First-principles data

Ti4Pt3NiSi8 (Pm), neutral Si vacancy (next to 4 Pt and 2 Ti), 32-atom cell, from the pure elements
functional: DFT (r2SCAN)
remark: doubtful: it includes the strain energy of another functional's geometry
energy of formation: 1.22 eV

CuAl3 (C2/m), (010) surface, 8.4 Å film
functional: DFT (r2SCAN)
remark: doubtful
DOS near EF (about ±0.2 eV): 0.325 states/eV per atom

ordered InTe0.5Se0.5 (Cm)
functional: r2SCAN+D3(BJ)
mean atomic volume: 32.8 A^3/atom

Cs2PdC2 (P-3m1), (11-20)-oriented surface, 11.5 Å film
functional: hybrid DFT (HSE06)
E_vac − E_VBM: 2.77 eV

CaZrS3 (R32)
functional: PET-MAD-S 1.6+D3(BJ) (machine-learned potential)
mean atomic volume: 23.5 A^3/atom

CuInF4 (C2/m)
functional: DFT-PBEsol
mean atomic volume: 14.0 A^3/atom

In2NAs (P3m1), (11-20)-oriented surface, 5.8 Å film
functional: revPBE
electron affinity (EA): 4.23 eV

InAlO3 (P63/mmc)
functional: HSE06@PBE
computed direct gap Eg,dir: 4.350 eV

YPtSb (F-43m)
functional: SevenNet-l3i5 (machine-learned potential)
K0: 100 GPa

zinc-blende GaAs (F-43m)
functional: PET-MAD-S 1.6 (machine-learned potential)
mean atomic volume: 22.8 A^3/atom
experiment: volume 22.59 Å³/atom (diffraction)

TiNb2Al9 (C2/m)
functional: PET-OMat-S (machine-learned potential)
K0: 119 GPa

HfSnO4 (Cmmm), (100) surface, 13.4 Å film
functional: rSCAN
computed bandgap energy: 1.92 eV

MoPtNi (Imm2)
functional: DFT-PBEsol
mean atomic volume: 13.5 A^3/atom

ordered GaSe0.875S0.125 (P3m1), neutral Se self-interstitial, 48-atom cell
functional: PBE+D3(BJ)
largest host-atom relaxation distance: 1.834 Å

Mg3Si2GeN3P3 (P31m)
functional: DFT (r2SCAN)
ε∞ (isotropic average): 6.668
long-wavelength index of refraction (isotropic average): 2.582

MoGeSi (I4mm), (110)-oriented surface, 11.5 Å film
functional: DFT (r2SCAN)
DOS near EF (about ±0.2 eV): 0.440 states/eV per atom

Cd2ZnS2Se (Cm)
functional: DFT (LDA)
computed direct gap Eg,dir: 0.874 eV

Ge7Si (R3), Sb substituting for Ge (site 2 of 3), 3.57% Sb
functional: DFT-PBEsol
cell parameter a: 9.810 Å
c: 6.018 Å
average distance from the impurity site to the 4 nearest atoms: 2.657 Å
per-atom volume change ΔV/V0: 1.702 %

2H-Si0.5Ge0.5, (11-20)-oriented surface, 5.9 Å film, hydrogen-capped
functional: HSE06@PBE
computed bandgap energy: 2.85 eV
experiment: Si0.5Ge0.5 (alloy, amorphous): optical gap 1.43 eV (film, hydrogenated a-Si,Ge:H, about 50 at.% Ge, magnetron sputtered, Tauc plot)

HfTh3Pd12 (P-3m1)
functional: DFT (r2SCAN)
cell parameter a: 5.816 Å
c: 9.716 Å

ScBiSb2Te6 (Cm), isolated sheet, 3 layers
functional: hybrid DFT (HSE06)
computed direct gap Eg,dir: 0.335 eV

Sc2Se2Te, substitutional Bi impurity at the Te site in a sheet, 1 in 7
functional: vdW-DF-cx
remark: doubtful: the moment doesn't fit the electron count, so bands are partly filled on this k-mesh
total spin magnetic moment of the cell: 0.529 μ_B
maximum site-projected spin moment: 0.114 μ_B

Li5Bi (R32), neutral Bi vacancy, 24-atom cell
functional: DFT-PBE
DOS near EF (about ±0.4 eV): 0.423 states/eV per atom

ZrN (I4/mmm), neutral interstitial H atom, under -0.75% of biaxial strain in the (001) plane, 32-atom cell
functional: DFT (LDA)
DOS near EF (about ±0.4 eV): 0.303 states/eV per atom

Ru2RhNiAl4 (Cmmm)
functional: DFT-PBE
DOS near EF (about ±0.4 eV): 0.380 states/eV per atom

In2S3 (P61), substitutional Al impurity at the In site (5-fold site), 1 in 12
functional: HSE06@PBE
computed largest spacing between adjacent energy levels near the Fermi level: 2.713 eV
computed HOMO-LUMO gap: 2.713 eV
experiment: undoped In2S3 (I41/amd): band gap 1.96 eV

BaIn2Al2 (Imm2), (010)-oriented surface, 7.1 Å film
functional: DFT-PBEsol
specific surface energy: 0.74 J/m2

chalcostibite CuSbS2, (010)-oriented surface, 9.6 Å film
functional: hybrid DFT (HSE06)
electron affinity (EA): 4.26 eV
experiment: CuSbS2 (Pnma): electron affinity 3.43 eV (XPS)

3C-SiC (F-43m), (110)-oriented surface, 9.2 Å film, hydrogen-capped
functional: rSCAN
remark: doubtful: it includes the strain energy of another functional's geometry
surface formation energy with respect to the bulk and H2 molecules: -0.089 J/m2

Lu2TaNbO8 (P2), substitutional Br impurity at the O site (site 1 of 4), 1 in 16
functional: DFT (r2SCAN)
remark: doubtful
maximum site-projected spin moment: 0.381 μ_B

Nb2O5 (Pmmn)
functional: HSE06@PBE
computed direct gap Eg,dir: 4.957 eV
experiment: Nb2O5 (orthorhombic, Pbam): band gap 3.5 eV

Sn2ZnO3 (C2/m)
functional: HSE06@PBE
computed bandgap energy: 1.97 eV